DFT results

HSE06 predicts that RbNCO [R3m] has a computed smallest direct gap of 5.821 eV. HSE06+D3 predicts that BiN2F5 [Immm] (+3% isotropic strain within the (100) plane) has a computed smallest direct gap of 4.691 eV, an energy relative to the unstrained cell of -0.548 meV/atom and a mean in-plane stress, positive in tension of 0.353 GPa. HSE06 predicts that åkermanite (MgCa2Si2O7) has a computed smallest direct gap of 6.763 eV and a median energy of the optical transitions of 13.26 eV. evGW0@r2SCAN predicts that HgCl2 [Pnma] (+3% biaxial strain in the (100) plane) has a computed smallest direct gap of 6.016 eV. Measurements on unstrained HgCl2 (Pnma) find a band gap of 4.4 eV. ωB97X gives Ca6NAsBi2 [Fm-3m] a computed smallest direct gap of 4.233 eV. HSE06 predicts that SnGe5SeTe5 [Cm] (uniaxial [001] strain of +1.5%) has a computed smallest direct gap of 0.934 eV. mTASK predicts that perovskite InBiO3 [Pna2_1] (+2.25% isotropic strain within the (100) plane) has a computed smallest direct gap of 4.493 eV. r²SCAN predicts that K4NaLiB2P4 [Cm] has a computed smallest direct gap of 2.284 eV. B3LYP predicts that MgPb4SeTe4 [I4/mmm] (constrained to the Pb4CdSeTe4 lattice) has a computed smallest direct gap of 1.917 eV and a median energy of the optical transitions of 3.224 eV. DD-PBE0 gives CaTiSeO6 [P312] (on the lattice of CaGeSeO6) a computed smallest direct gap of 4.681 eV. TM gives rutile MgF2 [P4_2/mnm] (+3% isotropic strain within the (110) plane) a computed smallest direct gap of 6.692 eV. In the lab, unstrained MgF2 (P42/mnm) shows a band gap of 12.4 eV (reflectance). HSE06+D3(BJ) gives C6Cl6 [P2_1/c] a computed smallest direct gap of 4.616 eV. HSE06+D3(BJ) gives C9H5N [P-1] (at 1 GPa) a computed smallest direct gap of 3.808 eV. r2SCAN+D3(BJ) predicts that Au2GeSe3 [Cmc2_1] (+1.5% isotropic strain within the (100) plane) has a computed smallest direct gap of 1.367 eV. AM05 predicts that ordered K2PtTe1.5Se0.5 [Cm] has a computed smallest direct gap of 1.063 eV. ωB97X predicts that ordered Mg0.5Cd0.25Zn0.25S [Cm] (at 1.5 GPa) has a computed smallest direct gap of 7.984 eV. HSE06 gives brownmillerite Sr2In2O5 [Ima2] (-0.8% biaxial strain in the (100) plane) a computed smallest direct gap of 2.274 eV. vdW-DF-cx gives ordered Mg0.5Hg0.25Zn0.25Se [R3m] a computed smallest direct gap of 0.812 eV. r2SCAN0 gives MgAg2I4 [Cmmm] a computed smallest direct gap of 2.676 eV. HSE06 predicts that ordered Cd0.5Mg0.5Se [Cmc2_1] has a computed smallest direct gap of 1.462 eV. B1WC predicts that TlH2N [P2_1/m] has a computed smallest direct gap of 1.829 eV. evGW@r2SCAN gives AgLaCaS2Se [Cmcm] a computed smallest direct gap of 3.406 eV. HSE06+D3 gives orthorhombic SiS2 (uniaxial [001] strain of -1%) a computed smallest direct gap of 4.492 eV, an energy relative to the unstrained cell of 1.140 meV/atom and a uniaxial stress, positive in tension of -1.310 GPa. r2SCAN-L predicts that SnMgAs2O8 [C2/m] (constrained to the MgSnP2O8 lattice) has a computed smallest direct gap of 2.146 eV. HSE06+D3 gives C2H8MgN2O4Te2 [P21/c] (at 8 GPa) a computed smallest direct gap of 3.240 eV. B3PW91 predicts that C2H5Cl [P21/c] has a computed smallest direct gap of 7.621 eV. GLLB-SC predicts that Al2Te3 [I4_1md] (under uniaxial strain of +3.6% in the [110] direction, other dimensions fixed) has a computed smallest direct gap of 3.284 eV. In the lab, unstrained Al2Te3 (hexagonal, P63mc) shows a band gap of 2.3 eV. mBJ predicts that Ga7As4Sb3 [R3] has a computed smallest direct gap of 1.094 eV. LAK predicts that sinoite (Si2N2O) (+2.4% shear, axes [100] and [010]) has a computed smallest direct gap of 5.580 eV. QSGW predicts that ordered Ga0.5In0.5P0.5As0.5 [Pmm2] has a computed smallest direct gap of 1.474 eV. sX-LDA predicts that C14H24Ge2 [C2/m] (at 1 GPa) has a computed smallest direct gap of 5.171 eV. optB88-vdW predicts that PbSr4SeI2 [P2/m] (remark: doubtful: the gap is so narrow that the bands may be crossed or inverted) has a computed smallest direct gap of 0.061 eV.